Computed values

When a neutral Si vacancy (site 3 of 5) in SnSi5C6 (P3m1) (48-atom cell, from the pure elements) is calculated with GGA-PBEsol, the E_f is 7.1 eV.
When a GeSi₃(001) slab (P2/m, #10) (13.4 Å film, hydrogen-capped) is calculated with revPBE, the E_vac − E_CBM is 3.7 eV.
We ran PW91 on hcp Co (P63/mmc) and found that its net magnetization is 1.6 μB/atom. As measured, it has a saturation moment per atom of 1.7 μB (bulk).
We ran GGA-PBE on a Rh₂GeSi(100) slab (Pmn2₁, #31) (8.0 Å film) and found that its average nearest-neighbor distance ⟨dNN⟩ is 2.403 angstrom, its vertical distance between the film's topmost and bottommost nuclei is 6.469 angstrom and its shortest interatomic distance is 2.344 angstrom.
We ran PBE+D3(BJ) on tin at the antimony position in B₂SbAs (P4̄m2, #115) (1 in 8) (remark: doubtful: it includes the strain energy of another functional's geometry) and found that its substitution energy E_sub is 0.6 eV.
We ran SevenNet-l3i5 (machine-learned potential) on GeSiO₄ (I4₁md, #109) and found that its heat of formation is -2.1 eV/atom.
When In₄Tl₄I₃ClBr₄ (I4mm, #107) is calculated with GGA-PBE, the heat of formation is -0.7 eV/atom.
We ran r²SCAN on a (100) film of WMoSi4 (about 9 Å thick ({110} on the underlying tetragonal axes), with Ta for the outermost Mo) and found that its mean density of states in a window of roughly ±0.2 eV centred on EF is 0.457 states/eV per atom.
When a B3 zinc oxide(110) slab (6.4 Å film) is calculated with GGA-PBEsol, the IP is 6.0 eV. Measurements on ZnO (P63mc) find an ionisation energy of 7.7 eV (hole-blocking layer, quoted as HOMO level).
We ran HSE on the (112̄0) face of potassium mercury antimonide KHgSb (P6₃/mmc, #194) (9.6 Å film) and found that its theoretical smallest direct gap is 1.415 eV.
When a neutral Cd vacancy in CdZnTe2 (R3m) (28-atom cell) is calculated with GGA-PBE (remark: doubtful), the net magnetic moment of the simulation cell (spin only) is 0.459 μ_B and the largest on-site spin moment is 0.038 μ_B.
We ran r²SCAN on the (110) face of Ru₂Cu₃Al₅ intermetallic (C2/m, #12) (15.9 Å film) and found that its electron work function is 4.5 eV.
We ran GGA-PBEsol on the (101̄0) face of hafnium iron germanide HfFeGe (P6̄2m, #189) (5.6 Å film) and found that its surface formation energy is 2.6 J m-2.
When a zinc-blende cadmium oxide(110) slab (10.9 Å film) is calculated with r2SCAN+D4 (remark: doubtful: it includes the strain energy of another functional's geometry), the surface formation energy is 1.0 J m-2. When CdO (Fm-3m) is measured, the mean surface energy is 0.5 J/m² (rough surface enthalpy from heat of dissolution of powder, heat of solution calorimetry).
We ran PET-OMat-S (machine-learned potential) on the (112̄0) face of indium gallium aluminum arsenide InGaAlAs₃ (P3m1, #156) (6.2 Å film) and found that its surface formation energy is 0.6 J m-2.
We ran GGA-PBE on a B1 niobium carbide(001) slab (4.4 Å film) and found that its electron work function is 3.3 eV. Experiment gives NbC (Fm-3m) a work function of 4.1 eV.
We ran GGA-PBEsol on a GePbCSn(112̄0) slab (P3m1, #156) (4.0 Å film) and found that its surface formation energy is 0.5 J m-2.
We ran LDA on selenium at the sulfur position (site 3 of 6) in tungsten tin sulfide W₂SnS₆ (P3m1, #156) (1 in 24) and found that its mean density of states in a window of roughly ±0.4 eV centred on EF is 0.111 states/eV per atom.
We ran GGA-PBEsol on WNiSrBaO₆ (F4̄3m, #216) and found that its net magnetization is 0.2 μB/atom.
We ran GGA-PBE on the (110) surface of SiSn (F-43m) (4.3 Å film, hydrogen-capped) and found that its E_vac − E_CBM is 3.1 eV.
We ran r²SCAN on the (010) surface of RuIr5 (C2/m) (4.0 Å film) and found that its electron work function is 4.8 eV.
When the (100) face of lanthanum lutetium oxide (LaLuO₃) (P2₁/m, #11) (11.9 Å film) is calculated with PBE+D4, the E_vac − E_CBM is 1.9 eV.
We ran RPBE on silicon at the gallium position in zinc-blende gallium nitride (1 in 16) (remark: doubtful: it includes the strain energy of another functional's geometry) and found that its substitution energy E_sub is -0.3 eV.
When NaBi intermetallic (P4/mmm, #123) is calculated with SevenNet-l3i5 (machine-learned potential), the V/N is 29 Å3/atom.
We ran GGA-PBE on a hexagonal molybdenum phosphide(112̄0) slab (6.4 Å film) (remark: doubtful: it includes the strain energy of another functional's geometry) and found that its surface formation energy is 2.3 J m-2.
We ran GGA-PBEsol on the titanium vanadium manganese boride Ti₃VMn₄B₄ (Amm2, #38) and found that its ρ_calc is 6.409 g/cm³, its average nearest-neighbor distance ⟨dNN⟩ is 2.153 angstrom, its unit-cell edge length a is 4.364 angstrom, its b lattice parameter is 7.595 angstrom, its lattice parameter c is 7.153 angstrom and its V–neighbour distance averaged over the 15 closest atoms is 2.557 angstrom.
When the (112̄0) face of indium aluminum antimonide InAlSb₂ (R3m, #160) (6.7 Å film) is calculated with GGA-PBEsol, the average nearest-neighbor distance ⟨dNN⟩ is 2.707 angstrom, the vertical distance between the film's topmost and bottommost nuclei is 5.186 angstrom and the shortest interatomic distance is 2.657 angstrom.
When the (110) surface of zinc-blende ZnSe (F-43m) (6.0 Å film) is calculated with GGA-PBE (remark: doubtful: it includes the strain energy of another functional's geometry), the surface formation energy is 0.4 J m-2. Experimentally, it has a surface energy of 0.6 J/m² ((110) face, fracture energy, fracture experiments).
We ran SevenNet-l3i5+D3(BJ) (machine-learned potential) on alpha-gallium germanium telluride and found that its heat of formation is -0.2 eV/atom.
We ran WC on Pb₃Si₂C₃ (P3m1, #156) and found that its mean density of states in a window of roughly ±0.2 eV centred on EF is 0.198 states/eV per atom.
We ran GGA-PBE on silicon at the aluminum position in scandium zinc aluminum oxide ScZnAlO₄ (R3m, #160) (1 in 4) (remark: doubtful: it includes the strain energy of another functional's geometry) and found that its substitution energy E_sub is 3.4 eV.
When a neutral yttrium vacancy (site 1 of 2) in yttrium tantalum niobium oxide Y₂TaNbO₈ (C2, #5) (24-atom cell) is calculated with r²SCAN, the net magnetic moment of the simulation cell (spin only) is 3.001 μ_B and the largest on-site spin moment is 0.576 μ_B.